| crystal | space group | case | theory | remark | calculated band gap [eV] | expt. |
|---|---|---|---|---|---|---|
| anatase O₂Ti | I4₁/amd | (001) biaxial strain, ε = +1% | B3LYP | - | 3.80 | unstrained O2Ti (anatase, I41/amd): band gap = 3.2 eV (bulk) |
| PtTe | P6₃/mmc | - | AM05 | - | 0.00 | PtTe (R-3m): band gap = 0 eV (a metal, no gap) |
| Cs2SeBr6 | Fm-3m | -1% biaxial strain in the (001) plane | HSE06@PBE | - | 2.54 | - |
| SeTeZn₂ | P3m1 | +3% (0001) biaxial strain, out-of-plane dimension fixed | rSCAN | - | 0.95 | unstrained ZnSe0.5Te0.5 (alloy, F-43m): band gap = 2.3 eV |
| Ge₄HfO₁₆Si₂Sn | C2/m | shear strain of +1.5% between the [001] and [010] directions | HSE06@PBE | - | 4.02 | - |
| HfO₉Sr₃Ti₂ | P4/mmm | +1.6% (110) biaxial strain, out-of-plane dimension fixed | TPSS | - | 1.78 | - |
| Nb₂O₅ | P2/m | uniaxial [010] strain of -3% | HSE06@PBE | - | 3.83 | unstrained Nb2O5 (monoclinic, P2/m): band gap = 3.1 eV (powder, diffuse reflectance spectroscopy) |
| Ba₂GeTe₃ | P-3m1 | lattice fixed to that of Pb₂GeTe₃ | LDA | - | 0.34 | - |
| KO₆Sn₂Y | P4/mmm | - | r²SCAN | - | 2.33 | - |
| SrTiPt2Ga2 | Imm2 | at 0.5 GPa | PBE | - | 0.00 | - |
| BiCuO₂ | Immm | (010) biaxial strain, ε = -1.5% | LAK | - | 0.99 | - |
| CrNaO₂ | C2/m | P = 4 GPa | revTPSS | - | 1.84 | - |
| Co₄LaP₄Y | C2/m | ferromagnetic (110) planes stacked antiferromagnetically | WC | - | 0.00 | - |
| AlAs | F-43m | on the lattice of AlP | GW (G0W0 from PBE) | - | 2.00 | unstrained AlAs (zincblende, F-43m): band gap = 2.13 eV (300 K) |
| BiMn₂O₆Sc | R3 | uniaxial [0001] strain of +3.6% | LDA | doubtful: the gap is so narrow that the bands may be crossed or inverted | 0.09 | - |
| CdMnO₂ | R-3m | (0001) biaxial strain, ε = +1.5% | revPBE | not the ground state | 0.00 | - |
| PtTa2P3F3 | Cm | - | PBE+D3(BJ) | - | 0.48 | - |
| PtSeTe | P3m1 | P = 0.5 GPa | rVV10 | - | 0.00 | - |
| BiS₃Sb | - | 2D sheet | PBEsol | - | 0.77 | - |
| edgarbaileyite (Hg₆O₇Si₂) | - | uniaxial [100] strain of +1.6% | LDA | - | 1.08 | - |
| zinc-blende GeSi | F-43m | - | GW (G0W0 from PBE) | - | 1.00 | Si0.5Ge0.5 (alloy, amorphous): optical gap = 1.45 eV (film, hydrogenated a-Si,Ge:H, about 50 at.% Ge, glow discharge, Tauc plot) |
| SSeZn₂ | P3m1 | - | LDA (VWN) | - | 1.14 | - |
| diamond cubic Si | - | - | RPBE | - | 0.71 | band gap = 1.12 eV (diamond cubic, 300 K, absorptance spectroscopy with Tauc analysis) |
| In3Ag5 | Pm | - | PBE | - | 0.00 | - |
| rock-salt NaF | Fm-3m | - | HSE06 | - | 8.50 | band gap = 11.6 eV (NaCl structure) |
| LiPF6 | R-3 | +3% biaxial strain in the (0001) plane, other dimensions held | HSE06@PBE | - | 9.87 | - |
| AsGaMg₃ | Pm-3m | - | PBEsol | - | 0.00 | - |
| BaO₆SrTi₂ | Pmm2 | - | HSE06 | - | 3.44 | BaO6SrTi2 (alloy, Pm-3m): band gap = 3.46 eV (film, optical absorption edge) |
| AlGaIn₂O₆ | Cm | (001) biaxial strain, ε = -3% | HSE06@PBE | - | 3.35 | - |
| cubic Cl₃CsPb | Pm-3m | (001) biaxial strain, ε = +1.6% | HSE06@PBE | - | 2.85 | - |
| HfO₈Zr₃ | Amm2 | - | PBE0@PBE | - | 6.86 | - |
| Mo₅Si₃ | I4/mcm | lattice fixed to that of Ta₅Si₃ | optB88-vdW | - | 0.00 | unstrained Mo5Si3 (I4/mcm): band gap = 0 eV (metallic, no gap) |